Ag2CdSiS4 [Pmn21], Ga_Si defect, 1/4 substitution
functional: EV93
calculated widest DOS gap near the Fermi level EF: 1.739 eV
calculated HOMO-LUMO gap: 0.000 eV
measured: undoped Ag2CdSiS4 (Pmn21): band gap = 2.56 eV (powder, diffuse reflectance)

Ga5AlP6 [Pmm2], Se_P defect (site 1 of 4), 1/12 substitution
functional: HSE
calculated widest DOS gap near the Fermi level EF: 1.972 eV
calculated HOMO-LUMO gap: 0.000 eV

ScAg2ZnF7 [Imm2], Cd_Zn defect, 1/4 substitution
functional: DD-r2SCANH
calculated widest DOS gap near the Fermi level EF: 6.359 eV
calculated HOMO-LUMO gap: 6.359 eV

ordered Hf0.5Zr0.5SnS4 [C2/m], neutral V_S defect (next to 1 Hf, 1 Sn and 1 Zr), cell size N_atoms = 24
functional: HSE
calculated widest DOS gap near the Fermi level EF: 0.318 eV
calculated HOMO-LUMO gap: 0.318 eV

HfSiO4 [I41/amd], Fe substituting for Si, 1 in 8
functional: HSE
remark: doubtful: the run may have ended in a false, metastable or unconverged electronic or spin state
calculated widest DOS gap near the Fermi level EF: 2.930 eV
calculated HOMO-LUMO gap: 2.930 eV
M_tot per cell: 2 μB
maximum local spin moment: 1.732 μB
measured: undoped HfSiO4 (amorphous): band gap = 6.0 eV

K2LiGaF6 [Fm-3m], Zn_Ga defect, 1/4 substitution
functional: PBEsol+D3(BJ)
calculated widest DOS gap near the Fermi level EF: 6.139 eV
calculated HOMO-LUMO gap: 0.000 eV

NbTeBr3 [P2/c], neutral V_Br defect (site 1 of 3), cell size N_atoms = 40
functional: BEEF-vdW
remark: doubtful
calculated widest DOS gap near the Fermi level EF: 0.370 eV

BaSi4O9 [P-6c2], Ni substituting for Si (6-fold site), 1 in 8
functional: PBE0
remark: doubtful
calculated widest DOS gap near the Fermi level EF: 3.895 eV

GaAl2As3 [Cmc21]
functional: r2SCAN0
calculated widest DOS gap near the Fermi level EF: 2.914 eV
calculated HOMO-LUMO gap: 2.914 eV

NaBaIrH6 [F-43m], Cd_Ir defect, 1/4 substitution
functional: PBE0
calculated widest DOS gap near the Fermi level EF: 2.517 eV
calculated HOMO-LUMO gap: 0.000 eV
M_tot per cell: 1 μB
maximum local spin moment: 0.107 μB

Cs2TlSb [P21/m], In_Tl defect, In doping level: 25%
functional: GGA-PBEsol
calculated widest DOS gap near the Fermi level EF: 0.297 eV
calculated HOMO-LUMO gap: 0.297 eV

ordered K0.5Na0.5MgBi [P4mm], Ge_Bi defect (site 1 of 2), 1/8 substitution
functional: HSE
calculated widest DOS gap near the Fermi level EF: 0.397 eV
calculated HOMO-LUMO gap: 0.000 eV
maximum local spin moment: 0.178 μB